Simulation summary

PBE predicts that ScN (P63mc) (on the lattice of GaN) (remark: doubtful; without LO-TO splitting) has a highest zone-center phonon of 702 cm-1. In the lab, ScN (Fm-3m) shows a highest zone-centre phonon of 340.7 cm⁻¹ (film, spectroscopic ellipsometry).
PBE predicts that RuPtIr4Si6 (I-42m) has a density of states within about 0.4 eV of the Fermi level of 0.528 states/eV per atom.